Computed values

TiP-type hafnium phosphide, S incorporated on the P sublattice (site 2 of 2), 1 in every 16 substituted by r²SCAN => lattice constant a 3.665 Å, unit cell dimension c 12.32 Å, average of the 6 shortest interatomic distances from the doping site 2.576 Å, change in average atomic volume -0.264 %
ordered Ta0.5Nb0.5Co3 (P4/mmm) by GGA-PBE => calculated band gap 0.00 eV
Bi2Sb4Se3Te6 (C2/m) by PBE+D3(BJ) => E_f -0.22 eV atom⁻¹
fluorite-type cobalt disilicide, (111) slab, 12.3 Å thin film by GGA-PBE (remark: doubtful: it includes the strain energy of another functional's geometry) => surface energy 1.50 J m⁻²
BiSb3Te6, Pb incorporated on the Sb sublattice (site 1 of 3) in a sheet, 1 in every 6 substituted by GGA-PBEsol (remark: doubtful) => E_vac − EF 5.07 eV
CrMoCN (P-6m2), neutral C-on-N antisite defect, supercell size: 32 atoms, reference: pure elements by PET-OMAD-S (machine-learned potential) => formation energy 1.08 eV
Ba2HfO4 (I4/mmm) by r²SCAN => calculated smallest direct gap 4.040 eV
ordered Mg0.5Zn0.5O (P3m1), Ag incorporated on the Zn sublattice, +0.8% (0001) epitaxial strain, dopant fraction 1/9 by GGA-PBE => total magnetic moment per cell 0.999 μ_B, maximum local spin moment 0.274 μ_B
InGa2Sb3 (Imm2) by PET-MAD-S 1.6 (machine-learned potential) (remark: without LO-TO splitting) => highest optical phonon frequency at Γ 213 cm⁻¹
Al2PAs (Cm), (010) surface, 6.0 Å film by HSE06+D4 => calculated smallest direct gap 1.007 eV
TiAu2 (I4/mmm), (110) slab, 12.1 Å thin film by GGA-PBEsol => surface energy 1.43 J m⁻²
TiSi3O8 (P2/m), neutral vacant Ti site, cell size N_atoms = 48 by GGA-PBEsol => average nearest-neighbor outward relaxation at the defect site 0.069 Å, largest displacement magnitude among host-lattice atoms 0.274 Å
gamma-germanium nitride by r²SCAN => volume per atom 9.9 Å³ per atom
ordered Na0.75Li0.25Cl (Pm-3m) by PBE+D3(BJ) (remark: doubtful: the cell and its end members may not have kept one structure) => alloy formation enthalpy from the Fm-3m parent compounds NaCl and LiCl 28.01 meV atom⁻¹
SbTaSe4 (Cm), 2D sheet, 2 layers thick by PBE+D3(BJ) => energy of cleavage 0.46 J m⁻²
Li2MgMn3O8 (R-3m), neutral Mg-on-Mn antisite, 56-atom cell, from the pure elements by GGA-PBE => formation energy 1.04 eV
3R-MoS2 (R3m), sheet, 2 layers by rev-vdW-DF2 => CBM effective mass 0.47 mₑ
monoclinic InGaO3, (100) slab, 12.7 Å thin film by GGA-PBE (remark: doubtful: it includes the strain energy of another functional's geometry) => surface energy 0.36 J m⁻²
Rh2Cu3Al5 (Cm) by GGA-PBE => calculated band gap 0.00 eV
Co2NiSi6 (Immm) by GGA-PBE => lattice constant a 3.799 Å, unit cell dimension b 5.373 Å, unit cell dimension c 11.38 Å, volumetric mass density 4.932 g/cm³, average nearest-neighbour interatomic distance 2.316 Å, shortest interatomic contact 2.310 Å
ordered Mg0.5Zn0.5Se (R-3m), P incorporated on the Se sublattice, 1 in every 26 substituted by GGA-PBEsol => substitution energy 1.99 eV
SrAlSnH (P3m1), (11-20) slab, 6.7 Å thin film by GGA-PBEsol => ionization potential (IP) 3.73 eV
delta′-niobium nitride (P6_3/mmc), (10-10) slab, 7.8 Å thin film by rev-vdW-DF2 => electronic DOS in a window of about ±0.2 eV centered on the Fermi energy 0.478 states/eV per atom
Ba2Ge (Pnma), Sr substituting for Ba (4-fold site), 12.5% Sr by r²SCAN => calculated energy gap between occupied and unoccupied states 0.164 eV
C40 tantalum disilicide (P6_422), (0001) slab, 8.8 Å thin film by SevenNet-0 (machine-learned potential) => surface energy 1.54 J m⁻²
magnesium oxide (P4/mmm) by rev-vdW-DF2 => volume per atom 16.1 Å³ per atom [experimental value: MgO (Fm-3m): volume = 9.35 Å³/atom (300 K, diffraction)]
titanium dioxide (Pnma), (001) slab, 18.0 Å thin film by r²SCAN => ionization potential (IP) 6.90 eV [experimental value: TiO2 (P42/mnm): ionisation energy = 7.36 eV (single crystal, (001) face, photoelectron spectroscopy)]
MgCd2Zn2Te5 (Imm2), (010) slab, 8.9 Å thin film by PBE+D3 (remark: doubtful: it includes the strain energy of another functional's geometry) => surface energy 0.43 J m⁻²
fcc nickel, (110) slab, 3.7 Å thin film by GGA-PBE => electronic DOS in a window of about ±0.2 eV centered on the Fermi energy 1.797 states/eV per atom, spin polarisation in the vicinity of the Fermi level -81.54 %, maximum local spin moment 0.818 μ_B
Ni7Si4 (P-6m2), Al incorporated on the Si sublattice (3-fold site), with 8.33% aluminum by revPBE (remark: doubtful: the average over energy may be far from the value at the Fermi level itself, and can even change the other way) => electronic DOS in a window of about ±0.4 eV centered on the Fermi energy 0.516 states/eV per atom
zinc-blende Si0.5Ge0.5, (110) slab, 7.9 Å slab, dangling bonds saturated with H by GGA-PBEsol => ionization potential (IP) 4.56 eV
Pb2P2S7 (C2), (001) slab, 7.3 Å thin film by HSE06@PBE => electron affinity (EA) 3.46 eV